DFT results

## CoNi3Ga4Ge4 (I-42m, no. 121), ε_[110] = -3.6%, uniaxial
r2SCAN results
lowest optical phonon frequency at Γ (imaginary shown as negative): 90.00 cm^-1

## ordered Cd0.75Zn0.25S0.25Te0.75 (R3m, no. 160), +3% equibiaxial strain in (11-20), other strain components zero
PET-OMat-S+D3(BJ) (machine-learned potential) results
lowest optical phonon frequency at Γ (imaginary shown as negative): 24.17 cm^-1

## SrMg4S5 (C2/m, no. 12)
PBEsol results
lowest optical phonon frequency at Γ (imaginary shown as negative): 99.07 cm^-1
average high-frequency dielectric constant: 5.554
long-wavelength index of refraction (isotropic average): 2.357

## KTiF2Cl2 (P4/mmm, no. 123)
PBEsol results
lowest optical phonon frequency at Γ (imaginary shown as negative): 76.57 cm^-1

## Ag2CdSnSe4 (I-42m, no. 121), +4.5% equibiaxial strain in (110), other strain components zero
PET-OMat-S (machine-learned potential) results
lowest optical phonon frequency at Γ (imaginary shown as negative): 33.35 cm^-1

## Ba2N2Br (C2/c, no. 15), ε_[100] = -2.4%, uniaxial
PET-MAD-S 1.6 (machine-learned potential) results
lowest optical phonon frequency at Γ (imaginary shown as negative): 66.51 cm^-1

## Cd4Hg2Se2TeS3 (C2, no. 5)
PBEsol results
lowest optical phonon frequency at Γ (imaginary shown as negative): 20.14 cm^-1

## ReIr5 (Cmmm), +1.5% biaxial strain in the (001) plane
PBEsol results
lowest optical phonon frequency at Γ (imaginary shown as negative): 99.50 cm^-1

## LaPdInGa2 (I-4m2, no. 119), keeping the LaPdHgGa2 lattice
SevenNet-l3i5 (machine-learned potential) results
lowest optical phonon frequency at Γ (imaginary shown as negative): 21.69 cm^-1

## Al3P2As (P-4m2, no. 115), at 4 gigapascals
r2SCAN results
lowest optical phonon frequency at Γ (imaginary shown as negative): 81.09 cm^-1
lattice thermal conductivity (κ_xx + κ_yy + κ_zz)/3 at room temperature: 49.13 W m⁻¹ K⁻¹
κ_ph(300 K) perpendicular to the c axis: 57.56 W m⁻¹ K⁻¹
lattice thermal conductivity parallel to c (300 K): 32.28 W m⁻¹ K⁻¹
average κ_L at room temperature (isotopically pure): 49.13 W m⁻¹ K⁻¹

## α-CaF2, ε_[111] = -0.75%, uniaxial
r2SCAN results
lowest optical phonon frequency at Γ (imaginary shown as negative): 271.4 cm^-1
lattice thermal conductivity (κ_xx + κ_yy + κ_zz)/3 at room temperature: 12.56 W m⁻¹ K⁻¹
κ_ph(300 K) perpendicular to the c axis: 12.30 W m⁻¹ K⁻¹
lattice thermal conductivity parallel to c (300 K): 13.08 W m⁻¹ K⁻¹
average κ_L at room temperature (isotopically pure): 12.64 W m⁻¹ K⁻¹
observed: unstrained CaF2 (Fm-3m): thermal conductivity 10 W/(m K) (295 K); unstrained CaF2 (cubic, Fm-3m): thermal conductivity 9.71 W/(m K) (single crystal, 309 K), thermal conductivity 10 W/(m K)

## rock-salt InAs, -2% equibiaxial strain in (001)
r2SCAN results
lowest optical phonon frequency at Γ (imaginary shown as negative): 90.33 cm^-1

## PbPtO4 (I41md)
SevenNet-l3i5 (machine-learned potential) results
lowest optical phonon frequency at Γ (imaginary shown as negative): -30.39 cm^-1

## BaIn2PbCl6 (R3, no. 146), keeping the SrIn2PbCl6 lattice
HSE06 results
lowest optical phonon frequency at Γ (imaginary shown as negative): 39.84 cm^-1

## ordered Ta0.5Nb0.5W2 (Cmm2, no. 35)
PBEsol results
lowest optical phonon frequency at Γ (imaginary shown as negative): 60.39 cm^-1
λ_e-ph: 0.264
mean free path of electrons at room temperature: 15.09 nm

## AgCuIn2Se4 (I-4, no. 82), +4.5% [001]/[100] shear strain
LDA results
lowest optical phonon frequency at Γ (imaginary shown as negative): 41.10 cm^-1

## cuprite Cu2O
optB88-vdW results
lowest optical phonon frequency at Γ (imaginary shown as negative): 74.61 cm^-1

## TiPd2 (I4/mmm, no. 139), ε_[001] = -2%, uniaxial
PBEsol results
lowest optical phonon frequency at Γ (imaginary shown as negative): 146.0 cm^-1

## Ga2NSb (Pmc21), at 2 GPa
MACE-MPA-0 (machine-learned potential) results
remark: doubtful: it relaxed to a cell whose proportions differ from the given one's by over 8%
lowest optical phonon frequency at Γ (imaginary shown as negative): 44.09 cm^-1

## ordered ZrSi0.5Ge0.5O4 (I-4m2, no. 119), -1% equibiaxial strain in (110)
r2SCAN results
lowest optical phonon frequency at Γ (imaginary shown as negative): 114.6 cm^-1
average high-frequency dielectric constant: 3.997
long-wavelength index of refraction (isotropic average): 1.999

## ordered In0.5Ga0.5Br3 (C2, no. 5)
rVV10 results
lowest optical phonon frequency at Γ (imaginary shown as negative): 51.52 cm^-1

## Al6N2P2SbAs (P1, no. 1)
MACE-MPA-0 (machine-learned potential) results
lowest optical phonon frequency at Γ (imaginary shown as negative): 78.10 cm^-1

## Ba3S2Te (P-3m1, no. 164)
PBEsol+D3(BJ) results
lowest optical phonon frequency at Γ (imaginary shown as negative): 65.38 cm^-1

## MgC2 (P4_2/mnm, no. 136), +1.6% equibiaxial strain in (110), other strain components zero
r2SCAN results
lowest optical phonon frequency at Γ (imaginary shown as negative): -124.5 cm^-1
average high-frequency dielectric constant: 3.850
long-wavelength index of refraction (isotropic average): 1.962

## Cd2ZnSeTe2 (I-4m2, no. 119), +2.4% [001]/[100] shear strain
Stillinger-Weber (force field) results
lowest optical phonon frequency at Γ (imaginary shown as negative): 65.25 cm^-1

## In2Te5 (C2/m, no. 12)
HSE06+D3(BJ) results
lowest optical phonon frequency at Γ (imaginary shown as negative): 24.17 cm^-1

## YPdGa2 (R-3m)
PBEsol results
lowest optical phonon frequency at Γ (imaginary shown as negative): 104.6 cm^-1
basal-plane ρ_e-ph at room temperature: 22.07 μΩ-cm
phonon-limited resistivity along the c axis at room temperature: 56.78 μΩ-cm
λ_e-ph: 0.509
mean free path of electrons at room temperature: 5.681 nm

## GaAl2BN4 (I-42m, no. 121), -2% equibiaxial strain in (001)
r2SCAN results
lowest optical phonon frequency at Γ (imaginary shown as negative): 271.5 cm^-1
lattice thermal conductivity (κ_xx + κ_yy + κ_zz)/3 at room temperature: 94.05 W m⁻¹ K⁻¹
κ_ph(300 K) perpendicular to the c axis: 100.3 W m⁻¹ K⁻¹
lattice thermal conductivity parallel to c (300 K): 81.58 W m⁻¹ K⁻¹
average κ_L at room temperature (isotopically pure): 99.46 W m⁻¹ K⁻¹

## L1₂-ordered Pt3Ag, +1.6% equibiaxial strain in (001)
r2SCAN results
lowest optical phonon frequency at Γ (imaginary shown as negative): 107.5 cm^-1

## TiMoRh3Co3 (P-4m2, no. 115)
SevenNet-0 (machine-learned potential) results
lowest optical phonon frequency at Γ (imaginary shown as negative): 87.84 cm^-1

## 4H-SiC (P63mc), +4.5% shear strain between [0001] and [1-100]
HSE06 results
lowest optical phonon frequency at Γ (imaginary shown as negative): 197.2 cm^-1

## CoPt2Al4 (R-3m, no. 166), -1.2% equibiaxial strain in (0001)
MACE-MPA-0 (machine-learned potential) results
lowest optical phonon frequency at Γ (imaginary shown as negative): 76.12 cm^-1